Ti3PbO7 (P21/m, no. 11), -1% uniaxial strain along [100] / DFT-r2SCAN / calculated minimum direct band gap 2.715 eV
Cr2Se3 (P-31c, no. 163), +2% biaxial strain in the (0001) plane / DFT-PBEsol / average volume per atom 20 Å³ per atom [measured: unstrained Cr2Se3 (R-3): volume 19.49 Å³/atom (diffraction)]
SiGe (P-6m2, no. 187), -1.5% biaxial strain in the (10-10) plane / GFN1-xTB (tight binding) / average volume per atom 23 Å³ per atom
Al3PtMn2 (Pmmm, no. 47), spins parallel / HISS / N(E) within ~0.4 eV of E_F 0.323 states/eV per atom / DOS spin polarization near E_F -35.17 % / largest local magnetic moment (spin contribution) 4.056 μ_B
CsGeF3 (R3c, no. 161) / DFT (LDA) (remark: doubtful: it includes the strain energy of another functional's geometry) / formation energy from the elements -2.6 eV per atom
HgCuAgGeTe4 (I-4, no. 82) / PET-OMAD-S (machine-learned potential) / formation energy from the elements -0.1 eV per atom
Cu2GaAlSe4 (Aem2), +3.6% biaxial strain in the (001) plane, other dimensions held / LC-ωPBE / calculated minimum direct band gap 5.302 eV
H4CoNBr3 (P63, no. 173) / DFT-HSE06 / net magnetization 0.3 Bohr magnetons per atom